monoclinic In₂O₃ (space group C2/m) by rev-vdW-DF2 (remark: doubtful) -> hole mass (harmonic mean over directions) 3.517 m_e
orthorhombic SbTe₂I (space group Pmma) by PBEsol -> density 5.998 g/cm³, mean distance to the nearest neighbour 2.888 Å, lattice constant a 11.55 Å, lattice constant b 4.259 Å, lattice constant c 5.673 Å, mean distance from the Sb site to its 4 nearest neighbours 3.055 Å
Ge6SSe5 (space group P2/m) by SevenNet-l3i5 (machine-learned potential) -> lowest optical phonon at the zone centre (negative if imaginary) -105.6 cm⁻¹
trigonal CdGeN₂ (space group P3m1) by PET-MAD-S 1.6 (machine-learned potential) -> volume 13.6 Å³/atom
trigonal AlGaInSb₃ (space group P3m1), (0001)-plane biaxial strain: +1% by PBE -> lattice constant a 4.548 Å, lattice constant c 10.96 Å, density 4.879 g/cm³, mean distance to the nearest neighbour 2.726 Å, shortest distance from Al to its first shell of neighbours 2.701 Å, longest distance from Al to its first shell of neighbours 2.753 Å
NiZrO3 (space group R-3) by rigid-ion Morse (force field) (remark: without LO-TO splitting) -> highest zone-center phonon frequency 789 cm-1
wurtzite GaP (space group P6₃mc) by LDA -> hole mass (harmonic mean over directions) 0.251 m_e; vs measured: GaP (zincblende, F-43m): hole mass 0.5 m_e (300 K)
rock-salt VN (space group Fm-3m) by LDA -> density of states within about 0.2 eV of the Fermi level 0.779 states/eV per atom
tetragonal CuAg (space group P4/mmm) by LDA (remark: without LO-TO splitting) -> highest zone-center phonon frequency 220 cm-1
hexagonal GaBS₂ (space group P6̄m2), (0001)-plane biaxial strain: -2.4% by rev-vdW-DF2 -> lattice constant a 3.208 Å, lattice constant c 14.87 Å, density 3.624 g/cm³, mean distance to the nearest neighbour 2.063 Å, shortest distance from S to its first shell of neighbours 2.029 Å, longest distance from S to its first shell of neighbours 2.250 Å
MoNi (space group P4/mmm), +0.8% biaxial strain in the (001) plane by r2SCAN -> lowest optical phonon at the zone centre (negative if imaginary) 181.1 cm⁻¹
Li2TiWO6 (space group R3), -2.4% uniaxial strain along [0001] by MACE-MPA-0 (machine-learned potential) -> energy relative to the unstrained cell 3.274 meV/atom, uniaxial stress, positive in tension -4.122 GPa
ordered GeS₀.₅Se₀.₅, two-dimensional structure, biaxially strained in plane by +1.5% by PBE -> lowest optical phonon at the zone centre (negative if imaginary) 77.72 cm⁻¹
CoCuBC (space group Amm2) by PET-OMat-S (machine-learned potential) -> lowest optical phonon at the zone centre (negative if imaginary) 164.3 cm⁻¹
theta-Al₂O₃, +1% strain applied along the [010] axis by PBE -> volume 9.7 Å³/atom; vs measured: unstrained Al2O3 (C2/m): volume 9.37 Å³/atom (diffraction)
Ba2CuO2Cl (space group R-3m), +2% biaxial strain in the (0001) plane by PBEsol (remark: without LO-TO splitting) -> highest zone-center phonon frequency 645 cm-1
AuGa2 (space group Fm-3m) by PBEsol -> volume 18.8 Å³/atom; vs measured: volume 18.57 Å³/atom (diffraction)
tetragonal Ta₅Hf₂C₇ (space group I4/mmm) by SevenNet-0 (machine-learned potential) -> volume 11.6 Å³/atom
monoclinic ordered W₀.₆Mo₀.₄ (space group C2/m) by PBEsol -> density of states within about 0.2 eV of the Fermi level 0.531 states/eV per atom
tetragonal ordered HgSe₀.₈Te₀.₂ (space group I4̄m2) by PET-OMat-S+D3(BJ) (machine-learned potential) -> volume 30.6 Å³/atom
tetragonal GeScInSe₄ (space group I4̄m2) by PBE -> formation energy -0.73 eV/atom
tetragonal Pb₂NCl (space group P4̄m2) by LDA -> volume 24.8 Å³/atom
half-Heusler SnAuMg, -1.2% strain applied along the [110] axis by PBE+D3 -> volume 22.6 Å³/atom; vs measured: unstrained SnAuMg (F-43m): volume 21.95 Å³/atom (diffraction)
cadmoselite (CdSe), (112̄0)-plane biaxial strain: -0.8% by PBEsol -> lattice constant a 4.292 Å, lattice constant c 6.975 Å, density 5.663 g/cm³, mean distance to the nearest neighbour 2.628 Å, shortest distance from Cd to its first shell of neighbours 2.628 Å, longest distance from Cd to its first shell of neighbours 2.634 Å; vs measured: unstrained CdSe (P63mc): a = 6.05 Å; unstrained CdSe (hexagonal, P63mc): density 5684 kg/m³ (single crystal, 298 K)